Calculated properties

* GaAl7N7As [Pm]: HSE06 hybrid DFT calculated largest energy gap near the Fermi level 0.628 eV, calculated ε(lowest unoccupied) − ε(highest occupied) 0.628 eV
* GeN2Sr [P2_1/c], neutral native germanium interstitial, 32-atom supercell: ωB97X calculated largest energy gap near the Fermi level 7.868 eV, calculated ε(lowest unoccupied) − ε(highest occupied) 7.868 eV
* GaAlAsSb [P3m1], Bi substituting for Sb (next to 4 Ga), 1 in 9: PBE0 (remark: doubtful) calculated largest energy gap near the Fermi level 0.957 eV
* wurtzite CdTe, cadmium-site sodium, 1 out of 18: HSE06 hybrid DFT calculated largest energy gap near the Fermi level 1.599 eV, calculated ε(lowest unoccupied) − ε(highest occupied) 0.000 eV [expt.: CdTe (P63mc): band gap 1.47 eV (film, UV-Vis absorption)]